DFT results

Formula	Symmetry	Case	Functional	Remark	Result	experiment
SiC	P42/mnm	+1.6% biaxial strain in the (001) plane	WC	-	atomic volume 11.1 Å³ per atom	unstrained SiC (R3m): volume 10.33 Å³/atom (diffraction)
AlSiO₃	P3̄1m	-	MACE-MPA-0+D3(BJ) (machine-learned potential)	-	atomic volume 11.3 Å³ per atom	-
GaO	Imm2	-0.5% uniaxial strain along [010]	r2SCAN	-	longest O–X distance (X = first-shell neighbor) 1.897 Å; mean transverse strain ε_trans 0.083 %	-
Na4Ni3Pd3	Cm	-	r2SCAN	doubtful	formation enthalpy 0.17 eV per atom	-
V₂MgO₆	C2/m	-	PBEsol	-	atomic volume 13.2 Å³ per atom	volume 11.28 Å³/atom (diffraction)
Ag2ScF5	Immm	at 6 GPa	HSE12s	-	theoretical VBM–CBM gap 3.80 eV	-
Al₂PSb	P3m1	+1.5% uniaxial strain along [11-20]	TM	-	E_strained − E_unstrained 1.579 meV atom⁻¹; applied uniaxial stress (σ > 0 for tension) 1.385 GPa	-
Zr2SSe2Te	P3m1	-	rVV10	-	bulk modulus B0 34 GPa	-
BaCu2Ni	R3m	on the lattice of BaIr2Ni	r2SCAN	-	average nearest-neighbor distance 2.621 Å; avg. NN distance at the Cu site (6 neighbors) 2.518 Å	-
SrC₂	P4₂/mnm	-	LDA	-	formation enthalpy 0.20 eV per atom	SrC2 (tetragonal, I4/mmm): formation enthalpy -84.5 kJ/mol, or -0.292 eV/atom (298 K)
AlAuHf	F4̄3m	-	PBEsol	-	bulk modulus B0 136 GPa	-
LaSc	P3̄m1	-	r2SCAN+SOC	-	atomic volume 30.8 Å³ per atom	-
CeRbS₂	R3̄m	+2.4% uniaxial strain along [1-100]	HSE06	-	atomic volume 30.4 Å³ per atom	unstrained CeRbS2 (R-3m): volume 29.77 Å³/atom (293 K, diffraction)
InLiNa₂I₄	I4/mmm	-	HSE06	without LO-TO splitting	maximum zone-center phonon frequency (no LO-TO splitting) 249 cm-1	-
Zn₂HgMg₂O₅	R3m	-	r2SCAN	-	cell parameter a 3.266 Å; unit-cell edge length c 41.42 Å; D_calc 5.990 g cm⁻³; average nearest-neighbor distance 1.983 Å; shortest O–neighbor distance in the first coordination shell 1.928 Å; longest O–X distance (X = first-shell neighbor) 2.233 Å	-
Mn2Co4In5Ga	I4/mmm	-	r2SCAN	-	net magnetization 0.90 μB per atom	-